DFT results

CdK2Te2 in Ibam, orthorhombic by CAM-B3LYP → theoretical smallest direct gap 5.066 eV
PtPbF6 in R-3, on the lattice of PdPbF6 by HSE12s (remark: doubtful: it relaxed to a cell whose proportions differ from the given one's by over 8%) → theoretical smallest direct gap 4.986 eV
HgCd2Se3 in Cc, monoclinic, +0.75% biaxial strain in the (001) plane by DFT-HSE06 → theoretical smallest direct gap 0.881 eV, energy relative to the unstrained cell 0.741 meV/atom, mean in-plane stress, positive in tension 0.649 GPa
ZrS2 in R-3m, rhombohedral, -1% biaxial strain in the (0001) plane by HSE06+D3(BJ) → theoretical smallest direct gap 2.243 eV, energy relative to the unstrained cell 2.413 meV/atom, mean in-plane stress, positive in tension -1.823 GPa
Ga3BP3Sb in Amm2, orthorhombic by RS-DDH → theoretical smallest direct gap 1.429 eV
ordered GaP0.875As0.125 in P3m1, trigonal by DFT-HSE06 → theoretical smallest direct gap 1.865 eV
SnBr2 in C2/m, monoclinic, -0.75% uniaxial strain along [100] by DD-PBE0+SOC → theoretical smallest direct gap 2.904 eV; vs lab value: unstrained SnBr2 (Pnma): band gap 3.5 eV (single crystal, 300 K, optical absorption)
Ga3P2Sb in P-4m2, tetragonal, on the lattice of Al3P2Sb by DFT-HSE06 → theoretical smallest direct gap 1.126 eV; vs lab value: Ga3P2Sb (alloy, F-43m): band gap 1.7 eV (film, spectroscopic ellipsometry)
Mg2ZnN2 in I4/mmm by HISS+SOC → theoretical smallest direct gap 1.817 eV
SrCaNBr in R-3m by DFT-HSE06 → theoretical smallest direct gap 3.264 eV
SnZnCu2Se4 in I-42m, tetragonal, -1% biaxial strain in the (110) plane by HISS → theoretical smallest direct gap 1.187 eV, energy relative to the unstrained cell 1.810 meV/atom, mean in-plane stress, positive in tension -1.259 GPa; vs lab value: unstrained SnZnCu2Se4 (I-4): band gap 1.0 eV (direct)
Tl2MgCaBrCl5 in P1, triclinic, at 2 GPa by DD-r²SCANH → theoretical smallest direct gap 5.591 eV
Ag2MgSiSe4 in Pmn2_1, orthorhombic by DFT-HSE06 → theoretical smallest direct gap 1.929 eV, hole mass (harmonic mean over directions) 0.873 m_e, shear modulus (Hill average) 15.48 GPa, Young's modulus (Hill average) 41.93 GPa, Poisson's ratio (Hill average) 0.354, longitudinal speed of sound in a polycrystal 3.789 km/s
Al2GaScN4 in Cm, monoclinic by LC-ωPBE → theoretical smallest direct gap 9.927 eV
GaB2As3 in Imm2, orthorhombic by r²SCANh → theoretical smallest direct gap 1.602 eV
Sn3ZrS7Se in P3m1, trigonal by HSE06+D3(BJ) → theoretical smallest direct gap 1.824 eV, hole mass (harmonic mean over directions) 0.550 m_e, shear modulus (Hill average) 28.20 GPa, Young's modulus (Hill average) 69.50 GPa, elastic constant C11 144.1 GPa, elastic constant C12 35.68 GPa
Al2In2P3As in Pmm2, orthorhombic by SCAN → theoretical smallest direct gap 1.488 eV
Ga3NP2 in I-4m2, tetragonal, -1% uniaxial strain along [001] by rMGGAC → theoretical smallest direct gap 1.068 eV
Cd3Se2Te in Imm2, orthorhombic by DFT-HSE06 → theoretical smallest direct gap 1.304 eV
B1 ZnO, +1.5% biaxial strain in the (110) plane, other dimensions held by DFT-HSE06 → theoretical smallest direct gap 3.410 eV; vs lab value: unstrained ZnO (wurtzite, P63mc): band gap 3.2 eV
HgSb2Se2Cl2 in C2/m, +1.6% biaxial strain in the (001) plane by GW (G0W0@PBE) → theoretical smallest direct gap 1.735 eV
RaNa4P2 in R-3m, rhombohedral, -3% uniaxial strain along [1-100], other dimensions held by DFT-HSE06 → theoretical smallest direct gap 1.376 eV, energy relative to the unstrained cell 5.251 meV/atom, uniaxial stress, positive in tension -2.224 GPa
fluorite-type SrCl2 in Fm-3m by TASK → theoretical smallest direct gap 7.839 eV; vs lab value: band gap 7.5 eV
Tl2SiSe3 in P-1, triclinic, -2.4% biaxial strain in the (001) plane by DFT-HSE06 → theoretical smallest direct gap 2.427 eV, energy relative to the unstrained cell 2.377 meV/atom, mean in-plane stress, positive in tension -0.497 GPa
AlBAs2 in P-4m2, +0.8% uniaxial strain along [001] by DFT-PBEsol → theoretical smallest direct gap 0.611 eV
Sc2SiGeS6 in R3, rhombohedral by HSE06+D3(BJ) → theoretical smallest direct gap 2.106 eV, hole mass (harmonic mean over directions) 2.827 m_e, shear modulus (Hill average) 26.67 GPa, Young's modulus (Hill average) 66.00 GPa, elastic constant C11 131.1 GPa, elastic constant C12 30.66 GPa
Li2Tl2STe3 in C2, +0.5% biaxial strain in the (001) plane by DD-r²SCANH+SOC → theoretical smallest direct gap 1.372 eV
Mo3Ge2Si4 in C222, on the lattice of Ta3Ge2Si4 by DFT-HSE06 → theoretical smallest direct gap 0.765 eV
Al2Ga2ScN5 in R3m, rhombohedral, +0.5% biaxial strain in the (0001) plane by GW (G0W0@HSE06) → theoretical smallest direct gap 4.109 eV
Bi3SbS3Te3 in Pm, monoclinic by ωB97X → theoretical smallest direct gap 4.732 eV
Zn5Se3STe in Cm by DFT (LDA) → theoretical smallest direct gap 0.753 eV
Cd5S2Se3 in R3m by DFT (LDA) → theoretical smallest direct gap 0.455 eV